Simulation summary

When C4H2N10O7 (Pc, no. 7) (at 3 GPa) is calculated with rVV10, the hole effective mass (harmonic mean over directions) is 2.829 m0.
We ran BEEF-vdW on LiSc2BiO6 (R3) (-0.75% biaxial strain in the (0001) plane) (remark: doubtful) and found that its hole effective mass (harmonic mean over directions) is 2.199 m0.
When Mg3Zn3S2Se4 (P3m1) (at 2 GPa) is calculated with GGA-PBEsol, the hole effective mass (harmonic mean over directions) is 0.399 m0.
When Cd1 Ge1 Mn2 O6 (R3, no. 146) is calculated with r²SCAN (remark: doubtful), the hole effective mass (harmonic mean over directions) is 1.891 m0.
We ran GGA-PBEsol on Au1 Cs5 O2 Te1 (P4/mmm, no. 123) (uniaxial strain ε = -0.75% along [001]) (remark: doubtful) and found that its hole effective mass (harmonic mean over directions) is 1.651 m0.
We ran r²SCAN on Br6 Ge1 K2 (I4/m, no. 87) (remark: doubtful) and found that its hole effective mass (harmonic mean over directions) is 1.401 m0.
We ran GGA-PBEsol on LaYSn2Sb2O12 (P31m) (+2.25% biaxial strain in the (0001) plane, other dimensions held) (remark: doubtful) and found that its hole effective mass (harmonic mean over directions) is 3.734 m0.
When Cd1 Mg3 N2 O1 (P4/mmm, no. 123) is calculated with HSE (remark: doubtful), the hole effective mass (harmonic mean over directions) is 1.069 m0.
We ran rVV10 on C16H10CdN4O2 (P-1) and found that its hole effective mass (harmonic mean over directions) is 2.473 m0, its Hill-averaged shear modulus GH is 7.38 GPa, its Hill-averaged Young's modulus is 19.65 GPa and its Poisson's ratio νH in the Hill approximation is 0.332.
When Ba1 Hf2 O6 Sr1 (P4/mmm, no. 123) is calculated with r²SCAN+rVV10 (remark: doubtful), the hole effective mass (harmonic mean over directions) is 1.235 m0.
We ran r²SCAN on Cr1 H3 Li3 O3 (R3, no. 146) (remark: doubtful) and found that its hole effective mass (harmonic mean over directions) is 3.191 m0.
We ran MS0 on tetragonal zircon BiVO4 (I41/amd) and found that its hole effective mass (harmonic mean over directions) is 0.765 m0.
We ran r²SCAN on Ba1 Ca2 O1 P2 Sr1 (I4mm, no. 107) and found that its hole effective mass (harmonic mean over directions) is 0.363 m0, its Hill-averaged shear modulus GH is 39.11 GPa, its Hill-averaged Young's modulus is 95.28 GPa, its single-crystal elastic constant C11 is 123.6 GPa and its single-crystal elastic constant C12 is 30.91 GPa.
When C22H18O2 (P-1, no. 2) (at 1 GPa) is calculated with rev-vdW-DF2 (remark: doubtful), the hole effective mass (harmonic mean over directions) is 3.427 m0.
When C8H10N14O4 (P-1, no. 2) (+1% isotropic strain within the (001) plane) is calculated with r²SCAN+D4, the hole effective mass (harmonic mean over directions) is 1.956 m0.
We ran r²SCAN on Be1 Hg3 S4 (P-43m, no. 215) (+1.2% isotropic strain within the (001) plane) (remark: doubtful) and found that its hole effective mass (harmonic mean over directions) is 0.884 m0.
We ran rev-vdW-DF2 on Ga1 In7 S4 Se4 (P3m1, no. 156) (+1.5% isotropic strain within the (0001) plane) (remark: doubtful: the gap is so narrow that the bands may be inverted) and found that its hole effective mass (harmonic mean over directions) is 0.207 m0.
When C12H10CuN12 (P-1, no. 2) (-0.75% isotropic strain within the (001) plane) is calculated with rVV10 (remark: doubtful), the hole effective mass (harmonic mean over directions) is 4.941 m0.
When Al6 S1 Se5 (P3m1, no. 156) (+3% isotropic strain within the (0001) plane) is calculated with EV93, the hole effective mass (harmonic mean over directions) is 0.660 m0.
We ran r²SCAN on ilmenite-type zinc tin trioxide (uniaxial strain ε = +0.5% along [0001]) and found that its hole effective mass (harmonic mean over directions) is 2.599 m0, its strain energy per atom is 0.130 meV atom⁻¹ and its σ (uniaxial, tension positive) is 0.890 GPa.
We ran GLLB-SC on FeSi2 (Cmce) and found that its hole effective mass (harmonic mean over directions) is 0.247 m0. In experiments on it, the hole mass is 0.9 m_e (multi-band fit to Udono's measured conductivity).
We ran AM05 on wurtzite ZnTe (P63mc) (+1.5% biaxial strain in the (11-20) plane) and found that its hole effective mass (harmonic mean over directions) is 0.207 m0. Experimentally, unstrained ZnTe (phase not stated) has a hole mass of 0.6 m_e (directional geometric average mass).
When C10H24As2O4 (C2/m, no. 12) is calculated with HSE06+D3(BJ) (remark: doubtful), the hole effective mass (harmonic mean over directions) is 1.588 m0.
When C2H8MnN2O4Te2 (P21/c) (at 8 GPa) is calculated with r²SCAN, the hole effective mass (harmonic mean over directions) is 0.732 m0 and the largest on-site spin moment is 4.229 μ_B.